How well do first-principles methods describe CsFe2As2 (I4/mmm)?

### Band gap
| source | value | notes |
|---|---|---|
| PW91 | 0.00 eV | calculated |
| r²SCAN+SOC | 0.00 eV | calculated |
| optB88-vdW | 0.00 eV | calculated |
| DFT (PBE) | 0.00 eV | calculated |
| r²SCAN+rVV10 | 0.00 eV | calculated |
| HSE06 hybrid DFT | 0.00 eV | calculated |
| r2SCAN meta-GGA | 0.26 eV | calculated |
| DFT (PBEsol) | 0.00 eV | calculated |
| DFT-LDA | 0.00 eV | calculated |
| PBEsol+DMFT | 0.00 eV | calculated |
| lab | 0 eV | a metal, no gap |

### Lattice constant a
| source | value | notes |
|---|---|---|
| DFT (PBEsol) | 3.706 Å | calculated |
| lab | 3.902 Å | tetragonal ThCr2Si2 type, single crystal, 300 K, four-circle X-ray diffraction |
| lab | 3.894 Å | single crystal, single-crystal diffraction |

### Lattice constant c
| source | value | notes |
|---|---|---|
| DFT (PBEsol) | 15.17 Å | calculated |
| lab | 15.1 Å | single crystal, single-crystal diffraction |
| lab | 15.13 Å | ThCr2Si2-type tetragonal, single crystal, X-ray diffraction |
| lab | 15.14 Å | tetragonal ThCr2Si2 type, single crystal, 300 K, four-circle X-ray diffraction |

### Debye temperature
| source | value | notes |
|---|---|---|
| DFT (PBEsol) | 262.8 K | calculated |
| r2SCAN meta-GGA | 244 K | calculated |
| PET-OMat-S (machine-learned potential) | 221.5 K | calculated |
| lab | 275 K | ThCr2Si2-type tetragonal, single crystal, calorimetric, specific heat |